- Na2KSbS4 in I-42m: PBE0@PBE theoretical band-gap energy 3.88 eV
- NbTi2Hf2N5 in Imm2: r2SCAN a-axis lattice constant 3.106 Å, lattice parameter b 4.407 Å, c-axis lattice parameter 15.58 Å, D_calc 9.585 g/cm3, nearest-neighbor distance averaged over all atoms 2.178 Å, mean bond length at the N site for 6-fold coordination 2.202 Å
- MnRbSb in P4/nmm: PBEsol (remark: not the ground state) D(E) averaged from about 0.2 eV below to about 0.2 eV above EF 0.699 states/eV per atom, spin polarization P close to the Fermi level -15.72 %, maximum atom-resolved spin moment 3.623 μB; vs experimental value: ordered moment = 4.22 μB (for Mn, at 9.9 K, by neutron diffraction)
- Ti4CN3 in Cmmm, neutral C_N defect (site 1 of 2), 32-atom supercell, referenced to the pure elements: AM05 (remark: doubtful: it includes the strain energy of another functional's geometry) defect formation energy 1.69 eV
- Co2RhRu2 in R3m: PBEsol (remark: doubtful) net magnetic moment μ 0.42 μ_B/atom
- diamond cubic Si in Fd-3m, (111) surface, 9.4 Å film, hydrogen-capped: rSCAN theoretical minimum vertical band gap 2.123 eV; vs experimental value: bulk Si (Fd-3m): smallest direct gap = 3.37 eV (298 K)
- BiSbSeTe2 in P1, Pb_Bi defect (next to 1 Se and 5 Te), substituted fraction x = 1/6: PBE+D3(BJ) a-axis lattice constant 4.224 Å, lattice parameter b 7.346 Å, c-axis lattice parameter 10.28 Å, avg. dopant–NN distance (6 neighbors) 3.147 Å, ΔV_atom/V_atom -0.389 %
- Zr3GeSi2N8 in Pm: AM05 (remark: doubtful: it includes the strain energy of another functional's geometry) formation energy from the elements -0.97 eV per atom
- TaHfSi in Fmmm, Sn_Ta defect, substituted fraction x = 1/12: PBE a-axis lattice constant 5.158 Å, lattice parameter b 8.926 Å, c-axis lattice parameter 9.089 Å, avg. dopant–NN distance (15 neighbors) 3.147 Å, ΔV_atom/V_atom 0.870 %
- ZnNi in C2/m: PBE a-axis lattice constant 3.839 Å, lattice parameter b 3.834 Å, c-axis lattice parameter 3.288 Å, D_calc 8.514 g/cm3, nearest-neighbor distance averaged over all atoms 2.525 Å, mean bond length at the Zn site for 12-fold coordination 2.589 Å
- VPbO3 in P4mm, N_O defect (1-fold site), substituted fraction x = 1/18: PBEsol theoretical largest energy gap near the Fermi level 0.649 eV, theoretical electronic gap between occupied and empty levels 0.101 eV
- Ru4NbTaTi2 in R-3m, W_Nb defect, substituted fraction x = 1/4: vdW-DF-cx (remark: doubtful: it includes the strain energy of another functional's geometry) ΔE_sub 1.12 eV
- Ge in Ia-3: PBE D(E) averaged from about 0.4 eV below to about 0.4 eV above EF 0.207 states/eV per atom
- AlY2ScO6 in P-6m2, (11-20) surface plane, 3.5-Å-thick slab: PBE theoretical band-gap energy 3.54 eV
- YSc2N3 in P-3m1, (10-10) surface plane, 11.3-Å-thick slab: PBE theoretical band-gap energy 0.00 eV
- Sn2TiS6 in C2/m: PET-OMat-S+D3(BJ) (machine-learned potential) lowest zone-centre optic mode frequency (negative when imaginary) -94.92 cm⁻¹
- Al4Ni3Pt in P4/mmm, neutral Pt_Al defect (13-fold site), 32-atom supercell: r2SCAN D(E) averaged from about 0.4 eV below to about 0.4 eV above EF 0.433 states/eV per atom
- Ta2CSe in Imm2, (010) surface plane, 6.4-Å-thick slab: PBEsol D(E) averaged from about 0.2 eV below to about 0.2 eV above EF 0.400 states/eV per atom
- WTaSe2Te2 in P-6m2, Nb_W defect, substituted fraction x = 1/4: SevenNet-l3i5 (machine-learned potential) (remark: doubtful: it includes the strain energy of another functional's geometry) ΔE_sub -0.74 eV
- ordered Ta0.5Nb0.5Al3 in P4/mmm, neutral Al_Ta defect, 32-atom supercell: PBE average outward breathing displacement of the defect's nearest neighbours 0.018 Å, greatest distance moved by any host atom 0.041 Å
- NiCo2Si6 in I4/mmm, (100) surface plane, 3.8-Å-thick slab: PBEsol work function φ 4.77 eV
- tetragonal TiSrO3: PET-OMAD-S (machine-learned potential) volume per atom 11.7 Å^3/atom; vs experimental value: volume = 11.84 Å³/atom (diffraction)
- MgCdSSe in P3m1, neutral Mg vacancy, 36-atom cell: LDA (remark: doubtful) net spin magnetisation per cell 0.237 μB, maximum atom-resolved spin moment 0.055 μB
- C, N_C defect in a sheet, substituted fraction x = 1/32: HSE06 theoretical electronic gap between occupied and empty levels 0.000 eV